DFT (PBEsol) predicts that TiZrSn2O6 in Pmm2, #25 (+3% uniaxial strain along [010]) has a calculated smallest direct gap of 1.530 eV.
PET-MAD-S 1.6 (machine-learned potential) gives PdPtCs4F12 in R-3m, #166 a bulk modulus of 18 GPa.
DFT (LDA) gives W3MoS4Se4 in Pm (-0.75% uniaxial strain along [010]) (remark: doubtful) an electron effective mass of 0.60 m_e.
DFT (PBEsol) predicts that FeWSn2 in P21 (+1.6% biaxial strain in the (010) plane) has a volume of 17.9 Å³/atom.
In experiments on unstrained Cu2O (Pn-3m), the band gap is 2.16 eV. HSE03 predicts that Cu2O in Pn-3m (-1.2% biaxial strain in the (001) plane) has a calculated smallest direct gap of 1.811 eV.
HSE06@PBE predicts that a freestanding sheet of AsSbSTe2 (-1.5% biaxial strain in its plane) has a calculated band gap of 1.56 eV.
DFT (PBEsol) predicts that Au2NaLa3O6 in C2/m, #12 (remark: doubtful) has a hole mass (harmonic mean over directions) of 1.879 m_e.
DFT (PBE) predicts that Sr2NF in R-3m has a formation energy of -1.86 eV/atom.
PBE+D3(BJ) predicts that NaSbTe2 in R-3m, #166 has a volume of 30.4 Å³/atom.
DFT (PBEsol) gives Ti3Mo3C2O4 in P-3m1 (remark: doubtful: the average over energy may be far from the value at the Fermi level itself, and can even change the other way) a density of states within about 0.4 eV of the Fermi level of 0.510 states/eV per atom.
Experiment gives BaS (Fm-3m) a volume of 32.58 Å³/atom (diffraction). DFT (PBEsol) gives rock-salt BaS in Fm-3m a volume of 32.1 Å³/atom.
vdW-DF predicts that Ge2N2O in Cmc21 has a hole mass (harmonic mean over directions) of 1.512 m_e.
In experiments on unstrained CdS (sphalerite, F-43m), the band gap is 2.42 eV (298 K). PW91 predicts that zinc-blende cadmium sulfide (+3% shear strain between [001] and [110]) has a calculated smallest direct gap of 0.949 eV.
DFT (PBE) predicts that Al2LuYO6 in I-42m, #121 (remark: without LO-TO splitting) has a highest zone-center phonon of 780 cm-1.
PET-OMAD-S (machine-learned potential) gives Cd4S3Se in P-43m (+2% uniaxial strain along [110]) an energy relative to the unstrained cell of 1.401 meV/atom and a uniaxial stress, positive in tension of 0.898 GPa.
Experimentally, V2O5 (Pmmn) at ambient pressure has a highest zone-centre phonon of 992 cm⁻¹ (Raman spectroscopy). PBE+D3(BJ) predicts that α-vanadium pentoxide (at 0.5 GPa) (remark: without LO-TO splitting) has a highest zone-center phonon of 1031 cm-1.
LAK gives Pb3C2Ge in P3m1 a density of states within about 0.2 eV of the Fermi level of 0.225 states/eV per atom.
WC gives a freestanding sheet of Bi2Te2Se (+1% biaxial strain in its plane) a hole mass (harmonic mean over directions) of 0.509 m_e.
WC gives GaInAsP in Cm, #8 (-3% biaxial strain in the (010) plane) a calculated band gap of 0.20 eV.
PET-MAD-S 1.6 (machine-learned potential) predicts that Zr2CaBaO6 in P4/mmm, #123 has a volume of 14.3 Å³/atom.
Experimentally, unstrained Al2O3 (phase not stated) has a band gap of 8.7 eV (approximate value). GW (G₀W₀@PBE) gives alumina (Al2O3) in R-3, #148 (+2% uniaxial strain along [0001]) a calculated band gap of 8.47 eV.
PET-OMat-S (machine-learned potential) gives PtPdTe2Se2 in P2/m, #10 (remark: without LO-TO splitting) a highest zone-center phonon of 199 cm-1.
DFT (LDA) predicts that AuAgZn6 in R-3m (at 7.5 GPa) has a density of states within about 0.2 eV of the Fermi level of 0.197 states/eV per atom.
DFT (PBE) predicts that FeSi-type RuSi in P213 has a lowest optical phonon at the zone centre (negative if imaginary) of 159.1 cm⁻¹.